Computed values

DFT (r2SCAN) gives Sr5GdCuMg5O12 in P21/m, #11 (remark: the magnetic order is undecided) a maximum magnetic moment on an individual atom of 6.87 μ_B, a magnetization of 0.26 T and an energy advantage of parallel spin alignment over the best alternative arrangement of 0.0 meV per magnetic atom.
r2SCAN+rVV10 predicts that the (100) surface of TlIn7P8 in F-43m has a surface energy σ of 1.04 J m⁻².
DFT (r2SCAN) gives BaCa5YBi2AlO6 in Cmcm, #63 a bulk modulus of 50 GPa.
DFT (r2SCAN) predicts that B2 RuGa in Pm-3m has a magnetization M of 0.00 Bohr magnetons per atom.
DFT (r2SCAN) gives Na3LiSi3B9 in R-3m, #166 a volumetric mass density of 2.10 g/cm3, a decomposition energy (negative if stable) of 27 meV per atom and an E_coh of 4.80 eV atom⁻¹.
DFT (r2SCAN) predicts that Nd3Cu3Sb4 in I-43d has a formation energy from the elements of -0.89 eV atom⁻¹.
r2SCAN+rVV10 gives 4H-ZnSe in P63mc a calculated electronic band gap of 1.91 eV. When ZnSe (F-43m) is measured, the band gap is 2.7 eV (bulk).
DFT (r2SCAN) gives TaW2MoTcO15 in R3c a V/N of 13.3 A^3/atom.
DFT (r2SCAN) gives the (1 1 6) face of strontium iridium arsenide SrIr2As2 in I4/mmm, #139 a surface energy σ of 0.76 J m⁻².
hybrid DFT (HSE06) predicts that Ho2Ge2O7 in C2/m, #12 (remark: 4f levels left out) has a calculated electronic band gap of 5.85 eV.
DFT (r2SCAN) gives CsIr3O6 in P63/m a V/N of 17.9 A^3/atom.
DFT (r2SCAN) gives the nickel gallium germanide Ni4GaGe in Pmn21, #31 a calculated electronic band gap of 0.00 eV.
DFT (r2SCAN) predicts that the tin sulfide SnS in Pca21, #29 has a r2SCAN electronic dielectric constant of 9.31. Experimentally, SnS (Pnma) has an electronic permittivity of 14 (single crystal, along c, 300 K, oscillator fit to polarised far-infrared reflectivity).
DFT (r2SCAN) predicts that Sr2Th3Si3C (11-21) in P63/mcm, #193 has a surface energy σ of 1.05 J m⁻².
DFT (PBEsol) predicts that the palladium zinc silicide Pd9Zn9Si2 in P21/c, #14 has a formation energy from the elements of -0.50 eV atom⁻¹.
r2SCAN+U predicts that the zinc vanadium oxide ZnV3O8 in Iba2, #45 (remark: the magnetic order is undecided) has a maximum magnetic moment on an individual atom of 0.70 μ_B, a magnetization of 0.08 T and an energy advantage of parallel spin alignment over the best alternative arrangement of 0.0 meV per magnetic atom.